| Formula | Symmetry | Case | lab value | Method | Remark | Cell volume per atom [Å³/atom] |
|---|---|---|---|---|---|---|
| GeTiO4 | P-421m | - | - | PBE | - | 10.3 |
| Ba3ZrSn2O9 | P-3m1 | - | - | r2SCAN | - | 14.3 |
| BaAl4 | I4/mmm | -0.75% [001] uniaxial strain | - | PBEsol | - | 22.8 |
| Cu4OCl2 | I4/mmm | - | - | PET-OMat-S (machine-learned potential) | doubtful: it relaxed to a cell whose proportions differ from the given one's by over 8% | 15.9 |
| SbSeI (antimony selenoiodide) | Pnma | +1% [100] uniaxial strain | unstrained SbSeI (Pnma): volume 31.15 Å³/atom (diffraction) | PBE+D3(BJ) | - | 30.9 |
| Ba6AgIn | P-6m2 | at a pressure of 1 GPa | - | MACE-MPA-0 (machine-learned potential) | - | 42.0 |
| RbCuGaN2 | P-4m2 | - | - | LDA | - | 16.7 |
| K2Pb2CS | P3m1 | - | - | LDA | - | 25.0 |
| HgMnTe2 | Cm | - | - | PBEsol | - | 31.7 |
| Pt2Pd2GeSi | Pmmm | - | - | SCAN | - | 15.6 |
| Ba2ZrTiO6 | P4/mmm | (110) plane strained biaxially by -1.5% | - | PBE | - | 13.8 |
| Pb2HfSnO6 | P4/mmm | at a pressure of 10 GPa | - | PET-OMAD-S (machine-learned potential) | - | 13.0 |